DFT results

formula & space group & system & theory & remark & result & experimental value \\
\hline
hafnium tantalum nitride (HfTaN$_2$) & P$\bar{6}$m2, hexagonal & +1% strain applied along the [0001] axis & RPBE+SOC & - & mean density of states in a window of roughly ±0.2 eV centred on E$_F$ 0.303 states/eV per atom; Fermi-surface average of v$_F$ 4.972 10⁵ m/s & - \\
manganese iron boride (MnFe$_3$B$_4$) & Pm, monoclinic & (001) in-plane biaxial strain of -1% & r²SCAN & - & mean density of states in a window of roughly ±0.2 eV centred on E$_F$ 0.528 states/eV per atom; electron spin polarization in an energy window around E$_F$ -27.83 %; largest on-site spin moment 2.229 μB & - \\
Ca$_2$FeTeO$_6$ & Fm$\bar{3}$m, cubic & - & PBEsol & - & mean density of states in a window of roughly ±0.2 eV centred on E$_F$ 0.365 states/eV per atom; electron spin polarization in an energy window around E$_F$ -94.35 %; largest on-site spin moment 3.596 μB & - \\
PdNiGeSi & Pmn2$_1$, orthorhombic & - & rSCAN & - & mean density of states in a window of roughly ±0.2 eV centred on E$_F$ 0.262 states/eV per atom & - \\
manganese arsenide (MnAs) & P6$_3$/mmc, hexagonal & from an initial WZ structure & r²SCAN & not the ground state & mean density of states in a window of roughly ±0.2 eV centred on E$_F$ 0.247 states/eV per atom; electron spin polarization in an energy window around E$_F$ 87.09 %; largest on-site spin moment 4.026 μB & ordered moment 3.3 μB (for Mn, 4 K, neutron diffraction) \\
tungsten carbide (WC) & P6$_3$/mmc, hexagonal & - & revPBE & - & mean density of states in a window of roughly ±0.2 eV centred on E$_F$ 0.290 states/eV per atom & - \\
intermetallic LiIn$_2$ & P$\bar{3}$m1, trigonal & - & PBEsol & doubtful & mean density of states in a window of roughly ±0.2 eV centred on E$_F$ 0.292 states/eV per atom & - \\
potassium lanthanum aluminum germanide (KLaAl$_2$Ge$_2$) & Pmm2, orthorhombic & - & PBEsol & - & mean density of states in a window of roughly ±0.2 eV centred on E$_F$ 0.410 states/eV per atom & - \\
tantalum sulfide (TaS$_2$) & - & isolated sheet & r²SCAN & - & mean density of states in a window of roughly ±0.2 eV centred on E$_F$ 0.740 states/eV per atom & - \\
intermetallic WMo & R$\bar{3}$m, rhombohedral & P = 12 GPa & PBE & - & mean density of states in a window of roughly ±0.2 eV centred on E$_F$ 0.758 states/eV per atom; Fermi-surface average of v$_F$ 6.876 10⁵ m/s & - \\
WVN2 & P4/mmm & - & PBEsol & - & mean density of states in a window of roughly ±0.2 eV centred on E$_F$ 0.751 states/eV per atom; Fermi-surface average of v$_F$ 4.366 10⁵ m/s & - \\
sodium scandium arsenide (Na$_3$ScAs$_2$) & Cmmm, orthorhombic & P = 2 GPa & PW91 & - & mean density of states in a window of roughly ±0.2 eV centred on E$_F$ 0.324 states/eV per atom & - \\
beta′-AgZn & - & - & PBEsol & - & mean density of states in a window of roughly ±0.2 eV centred on E$_F$ 0.243 states/eV per atom; Fermi-surface average of v$_F$ 14.65 10⁵ m/s & - \\
lanthanum copper titanium oxide (La$_2$CuTiO$_6$) & P4/mmm, tetragonal & P = 6 GPa & PBE & - & mean density of states in a window of roughly ±0.2 eV centred on E$_F$ 0.166 states/eV per atom & - \\
NbHf2MoC4 & Cmm2 & - & PBEsol & - & mean density of states in a window of roughly ±0.2 eV centred on E$_F$ 0.699 states/eV per atom & - \\
Mo4Te3 & R-3m & - & LDA & - & mean density of states in a window of roughly ±0.2 eV centred on E$_F$ 0.742 states/eV per atom & - \\
vanadium iron cobalt germanide (VFeCoGe) & F$\bar{4}$3m, cubic & -0.75% strain applied along the [111] axis & PBE & - & mean density of states in a window of roughly ±0.2 eV centred on E$_F$ 0.501 states/eV per atom; Fermi-surface average of v$_F$ 1.930 10⁵ m/s; electron spin polarization in an energy window around E$_F$ 83.34 %; largest on-site spin moment 1.078 μB; strain-induced change in total energy 0.662 meV/atom; uniaxial stress σ (positive in tension) -2.179 GPa & - \\
TaNb$_3$C$_2$N$_2$ & Pmm2, orthorhombic & (001)-plane biaxial strain: +1.5%, cell clamped out of plane & LAK & - & mean density of states in a window of roughly ±0.2 eV centred on E$_F$ 0.558 states/eV per atom & - \\
intermetallic Na$_2$Au & I4/mcm, tetragonal & - & WC & doubtful & mean density of states in a window of roughly ±0.2 eV centred on E$_F$ 0.323 states/eV per atom & - \\
alpha-Co & - & (0001) in-plane biaxial strain of -4.5% & PBE & - & mean density of states in a window of roughly ±0.2 eV centred on E$_F$ 0.933 states/eV per atom; Fermi-surface average of v$_F$ 3.467 10⁵ m/s; electron spin polarization in an energy window around E$_F$ -66.92 %; largest on-site spin moment 1.580 μB; strain-induced change in total energy 77.25 meV/atom; ⟨σ$_∥$⟩ (tension positive) -27.74 GPa & unstrained Co (P63/mmc): ordered moment 1.71 μB (powder, for Co) \\
RuRhCo2 & Cmmm & +1.6% biaxial strain in the (001) plane & RPBE & - & mean density of states in a window of roughly ±0.2 eV centred on E$_F$ 1.362 states/eV per atom; Fermi-surface average of v$_F$ 3.527 10⁵ m/s; electron spin polarization in an energy window around E$_F$ -7.24 %; largest on-site spin moment 1.051 μB & - \\
zirconium nitride (Zr$_3$N) & P6$_3$22, hexagonal & in the unit cell of Zr$_3$C & AM05 & - & mean density of states in a window of roughly ±0.2 eV centred on E$_F$ 0.630 states/eV per atom & - \\
γ-MgAgSb & - & - & PBEsol & - & mean density of states in a window of roughly ±0.2 eV centred on E$_F$ 0.163 states/eV per atom; Fermi-surface average of v$_F$ 7.231 10⁵ m/s & - \\
cubic V$_3$Si & - & - & LDA & - & mean density of states in a window of roughly ±0.2 eV centred on E$_F$ 1.564 states/eV per atom & - \\